First-principles data

* RbLiCdO2 (space group C2/m, no. 12): vdW-DF-C09 theoretical band gap 1.3 eV
* Zn3MoO6 (space group R-3, no. 148): LDA theoretical band gap 1.7 eV
* Ti2RuSi2 (space group Immm), +0.8% biaxial strain in the (001) plane: HSE theoretical band gap 0.0 eV
* NbRhPtAg (space group I-4m2, no. 119): r2SCAN+SOC theoretical band gap 0.0 eV
* zinc-blende GaSb, pressure: 4.5 GPa: vdW-DF3-opt2 theoretical band gap 0.3 eV [experimental value: GaSb (F-43m) at ambient pressure: band gap = 0.8 eV (80 K, optical absorption edge)]
* ordered Na1.5Li0.5SrO2 (space group Cm, no. 8), +1% isotropic strain within the (100) plane: optB88-vdW theoretical band gap 2.9 eV
* ordered GaSb0.875P0.125 (space group F-43m, no. 216): HSE theoretical band gap 0.3 eV
* K2LiTlI4 (space group P2/m, no. 10): GGA-PBEsol theoretical band gap 3.0 eV
* Mg4RhCu (space group I422), +6.75% shear strain between [110] and [001]: HSE theoretical band gap 0.0 eV
* Li3ReO4 (space group I-42m, no. 121), pressure: 5 GPa: GW (G₀W₀@r2SCAN) theoretical band gap 2.3 eV
* ordered Mg0.2Hg0.8S0.2Te0.8 (space group I-4m2, no. 119), -1.5% isotropic strain within the (001) plane: HSE theoretical band gap 0.5 eV
* Zr2TiSn (space group P4/mmm): WC theoretical band gap 0.0 eV
* double perovskite Ca3WO6, +0.75% [100]/[010] shear strain: DD-r2SCANH theoretical band gap 5.7 eV [experimental value: unstrained Ca3WO6 (P21/c): band gap = 3.6 eV (powder, diffuse reflectance)]
* ordered In0.5Al0.5P0.5As0.5 (space group Pmc21, no. 26): HSE theoretical band gap 1.9 eV
* YInI4 (space group C2/m, no. 12): DD-RSH-CAM theoretical band gap 2.4 eV
* ordered Mg0.75Zn0.25O (space group Pmmm, no. 47), uniaxial strain ε = -3% along [010]: DD-RSH-CAM theoretical band gap 6.7 eV
* ordered Cd0.5Hg0.5Se0.5S0.25Te0.25 (space group Pm, no. 6): GGA-PBEsol theoretical band gap 0.0 eV
* Sr2AgMg (space group Amm2): PBEsol+SOC theoretical band gap 0.0 eV
* HfW2N (space group Cmmm, no. 65): BLYP theoretical band gap 0.0 eV
* Au6MgAl (space group Fm-3m): HSE theoretical band gap 0.0 eV
* GaAl2As3 (space group P3m1), +1% biaxial strain in the (10-10) plane: HSE theoretical band gap 1.9 eV
* ordered BiSeI0.5Br0.5 (space group Pm, no. 6), +2.4% strain along [001], no Poisson relaxation: DD-r2SCANH theoretical band gap 2.2 eV
* LiYRhSb (space group F-43m, no. 216): r2SCAN50 theoretical band gap 2.3 eV
* Fr2NaGaCl5F (space group I4mm), +5.4% shear strain between [110] and [001]: optB88-vdW theoretical band gap 2.9 eV
* Ti4Ta4SiGe3 (space group Amm2), +2.4% biaxial strain in the (100) plane, other dimensions held: HSE theoretical band gap 0.0 eV
* LaRu2P2 (space group I4/mmm, no. 139): HSE theoretical band gap 0.0 eV [experimental value: band gap = 0 eV (a metal, no gap)]
* ZrTi2AgN (space group P4/mmm, no. 123), uniaxial strain ε = -1% along [110]: MGGAC theoretical band gap 0.0 eV
* Zr4WCr (space group P4/mmm, no. 123), cell parameters taken from Ta4WCr: PBEsol+DMFT theoretical band gap 0.0 eV
* rhombohedral KNbO3 (space group R3m, no. 160): r2SCANh theoretical band gap 3.3 eV
* W2S3O3 (space group C2/m, no. 12): HSE (remark: doubtful: it relaxed to a cell whose proportions differ from the given one's by over 8%) theoretical band gap 0.2 eV
* Mg2Ru2P (space group P4/mbm): HSE theoretical band gap 0.0 eV
* AlB2N3 (space group Cmc21): GW (G₀W₀@r2SCAN) theoretical band gap 6.2 eV